First-principles data

silver (Ag) (Im-3m) | DFT (PBE) | volume: 18.0 Å³/atom [observed: Ag (Fm-3m): volume 17.06 Å³/atom (diffraction)]
Al4N3P (Amm2) | PET-OMat-S (machine-learned potential) | shear modulus (Hill average): 77.36 GPa | Young's modulus (Hill average): 196.0 GPa | Poisson's ratio (Hill average): 0.267 | Vickers hardness (empirical estimate): 11.68 GPa | longitudinal speed of sound in a polycrystal: 9.132 km/s | transverse speed of sound in a polycrystal: 5.148 km/s
Co3InPbS2 (R-3m) | PET-OMat-S (machine-learned potential) | volume: 16.5 Å³/atom
copper aluminate spinel | r2SCAN meta-GGA | density of states within about 0.4 eV of the Fermi level: 0.424 states/eV per atom | spin polarisation near the Fermi level: -96.63 % | largest spin moment on one atom: 0.666 μB
AsLi3Te4 (I-42m) | DFT (PBE) | electron effective mass: 0.59 m_e
A15 IrNb3, -1.2% biaxial strain parallel to (001) | PET-OMAD-S (machine-learned potential) | volume: 16.5 Å³/atom [observed: unstrained IrNb3 (Pm-3n): volume 16.89 Å³/atom (diffraction)]
ordered Rb0.5Li0.5S (P3m1) | r2SCAN meta-GGA | hole mass (harmonic mean over directions): 1.498 m_e
ordered Hf0.5Ti0.5O2 (I-4m2), +1.5% biaxial strain parallel to (110) | RPBE (remark: doubtful) | hole mass (harmonic mean over directions): 3.096 m_e
Ge2MgO5 (Cmcm) | DFT (PBE) | density: 4.691 g/cm³ | mean distance to the nearest neighbour: 1.886 Å | lattice constant a: 3.661 Å | lattice constant b: 9.817 Å | lattice constant c: 9.832 Å | mean distance from the Ge site to its 6 nearest neighbours: 1.948 Å
AlN2Y (P3m1) | DFT (PBEsol) | elastic constant C13: 113.8 GPa | elastic constant C33: 206.0 GPa | elastic constant C44: 34.95 GPa | Poisson's ratio (Hill average): 0.360 | longitudinal speed of sound in a polycrystal: 6.778 km/s | transverse speed of sound in a polycrystal: 3.165 km/s
IGZO (InGaZnO4) (R3m), +1% uniaxial strain parallel to [11-20] | DFT (PBE) | electron effective mass: 0.18 m_e [observed: unstrained InGaZnO4 (amorphous): electron mass 0.34 m_e]
AlGaN3Sc (P3m1), +3.6% [1-100]/[11-20] shear strain | DFT (PBE) | hole mass (harmonic mean over directions): 0.602 m_e | energy relative to the unstrained cell: 6.372 meV/atom | shear stress: 5.704 GPa
Pb2ZrTiO6 (P4mm), -0.5% uniaxial strain along [110] | DFT (PBE) (remark: doubtful) | shortest distance from Zr to its first shell of neighbours: 1.953 Å
ordered PtSe1.5Te0.5 (P-3m1), -1% biaxial strain parallel to (0001) | PBE+D3(BJ) | volume: 20.6 Å³/atom
AlC3TaZr (C2/m) | DFT (PBE) | density: 8.123 g/cm³ | mean distance to the nearest neighbour: 2.218 Å | lattice constant a: 5.523 Å | lattice constant b: 9.643 Å | lattice constant c: 5.461 Å | β of the conventional cell: 109.6 °
N2SnTi (R-3m), external pressure of 10 GPa | DFT-LDA | density of states within about 0.2 eV of the Fermi level: 0.173 states/eV per atom | mean Fermi velocity: 2.752 10⁵ m/s